{"compound": "SrB4S7", "space_group": "Pmn21", "system": "La-for-Sr substitution, 1 in 4", "method": "PBEsol+D3", "calculated widest gap near the Fermi level [eV]": 2.102, "calculated gap between filled and empty levels [eV]": 0.000}
{"compound": "LiGaS2", "space_group": "P3m1", "system": "neutral Ga vacancy, 36-atom cell", "measured": "undoped LiGaS2 (orthorhombic Pna21): band gap 4.15 eV (single crystal, optical absorption)", "method": "HSEsol", "calculated widest gap near the Fermi level [eV]": 1.341, "calculated gap between filled and empty levels [eV]": 0.566, "largest spin moment on one atom [μB]": 0.830}
{"compound": "SnSi4C5", "space_group": "I-4m2", "system": "P substituting for C (site 1 of 3), 1 in 25", "method": "DFT (PBEsol)", "calculated widest gap near the Fermi level [eV]": 0.922, "calculated gap between filled and empty levels [eV]": 0.000}
{"compound": "ordered Sr0.6Ca0.4O", "space_group": "C2/m", "system": "neutral Ca antisite on the Sr site (site 2 of 2), 30-atom cell", "method": "HSE06@PBE", "calculated widest gap near the Fermi level [eV]": 5.218, "calculated gap between filled and empty levels [eV]": 5.218}
{"compound": "ordered Si0.5Ge0.5", "space_group": "R-3m", "system": "Sn-for-Ge substitution (next to 4 Ge), 1 in 16", "measured": "Si0.5Ge0.5 (alloy, amorphous): optical gap 1.45 eV (film, hydrogenated a-Si,Ge:H, about 50 at.% Ge, glow discharge, Tauc plot)", "method": "MS2", "calculated widest gap near the Fermi level [eV]": 0.493, "calculated gap between filled and empty levels [eV]": 0.493}
{"compound": "Sn3Ge3N8", "space_group": "R-3m", "system": "neutral Ge vacancy (6-fold site), 28-atom cell", "method": "PBEsol0", "calculated widest gap near the Fermi level [eV]": 0.322, "calculated gap between filled and empty levels [eV]": 0.000, "net spin moment of the cell [μB]": 4, "largest spin moment on one atom [μB]": 0.450}
{"compound": "InGa3Te4", "space_group": "P3m1", "method": "r2SCAN+D3(BJ)", "calculated widest gap near the Fermi level [eV]": 0.679, "calculated gap between filled and empty levels [eV]": 0.679}
{"compound": "TlPbI3", "space_group": "Cmcm", "system": "neutral I vacancy (site 2 of 2), 30-atom cell", "measured": "undoped TlPbI3 (Cmcm): band gap 2.3 eV", "method": "PBEsol0", "remark": "doubtful", "calculated widest gap near the Fermi level [eV]": 1.435}
{"compound": "ordered Ge1.5Si1.5N4", "space_group": "C2", "system": "Sb-for-Ge substitution (site 1 of 2), 1 in 6", "method": "SCAN", "calculated widest gap near the Fermi level [eV]": 1.326, "calculated gap between filled and empty levels [eV]": 0.236}
{"compound": "4H-SiC", "measured": "band gap 3.2 eV (4H, indirect)", "method": "DFT (PBEsol)", "calculated widest gap near the Fermi level [eV]": 2.118, "calculated gap between filled and empty levels [eV]": 2.118}
{"compound": "Al2O3", "space_group": "R3m", "measured": "Al2O3 (phase not stated): band gap 9.0 eV (approximate)", "method": "HSE06@PBE", "calculated widest gap near the Fermi level [eV]": 6.071, "calculated gap between filled and empty levels [eV]": 6.071}
{"compound": "ordered Ge0.25Si0.75O2", "space_group": "Cmmm", "method": "r2SCAN meta-GGA", "calculated widest gap near the Fermi level [eV]": 4.332, "calculated gap between filled and empty levels [eV]": 4.332}
{"compound": "Ba2ZrTiO6", "space_group": "Fm-3m", "system": "N substituting for O, 16.7% N", "measured": "undoped Ba2ZrTiO6 (alloy, Pm-3m): band gap 3.3 eV (diffuse reflectance)", "method": "HSE06 hybrid DFT", "calculated widest gap near the Fermi level [eV]": 1.492, "calculated gap between filled and empty levels [eV]": 0.000, "net spin moment of the cell [μB]": 1, "largest spin moment on one atom [μB]": 0.630}
{"compound": "InGa3Se4", "space_group": "P3m1", "system": "Sn substituting for Ga (site 3 of 3), 16.7% Sn", "method": "B3LYP", "calculated widest gap near the Fermi level [eV]": 0.231, "calculated gap between filled and empty levels [eV]": 0.000}
{"compound": "Ga3AlGeO8", "space_group": "Cm", "system": "neutral O vacancy (site 5 of 8), 26-atom cell", "method": "HSE06@PBE", "calculated widest gap near the Fermi level [eV]": 2.616, "calculated gap between filled and empty levels [eV]": 2.616}
{"compound": "Ge7Si5", "space_group": "Cm", "method": "r2SCAN meta-GGA", "calculated widest gap near the Fermi level [eV]": 0.402, "calculated gap between filled and empty levels [eV]": 0.402}